DFT results

PbHfO3 (Pbam) by HSE06+D3 (remark: of the electrons alone, at long wavelengths) → refractive index 2.29, birefringence 0.0342
A15 IrV<sub>3</sub> by HSE06 → Debye temperature 527 K [experiment: Debye temperature 460 K (calorimetric, specific heat)]
monoclinic WZnO<sub>4</sub> by revPBE (remark: without LO-TO splitting) → highest zone-center phonon 852 cm-1 [experiment: highest zone-centre phonon 906 cm⁻¹ (Raman spectroscopy)]
ilmenite-type TiNiO<sub>3</sub> by revPBE+D3 (remark: D3 may have made this false) → spin moment of Ni 1.50 μB [experiment: ordered moment 2.3 μB (for Ni, neutron diffraction)]
Pt<sub>2</sub>Ce (#227) by LAK → formation energy -1.14 eV/atom
Al<sub>4</sub>W (#8) by revPBE → magnetic moment 0.00 μB/atom
NH<sub>4</sub>Cl phase III by r2SCAN+rVV10 → lattice constant a 3.798 Å
MoBi<sub>2</sub>O<sub>6</sub> (#14) by r2SCAN → volume 15.2 Å³/atom [experiment: MoBi2O6 (Pca21): volume 13.59 Å³/atom (diffraction)]
defect chalcopyrite ZnGa2S4 (I-4) by HSE06+D3 → volume 20.2 Å³/atom
wolframite-type MgMoO4 (P2/c) by r2SCAN (remark: of the electrons alone, at long wavelengths) → refractive index 2.12, birefringence 0.260 [experiment: MgMoO4 (C2/m): refractive index 1.83 (powder, at 589 nm, middle principal value, grain immersion in white light)]
rock salt ThC by optB86b-vdW → lattice constant a 5.330 Å [experiment: a = 5.34 Å (fcc)]
langasite-type TaGa<sub>3</sub>Sr<sub>3</sub>Si<sub>2</sub>O<sub>14</sub> by HSEsol → static dielectric constant 13.6 [experiment: static permittivity 13.1 (Ca3Ga2Ge4O14 type, single crystal, in the basal plane)]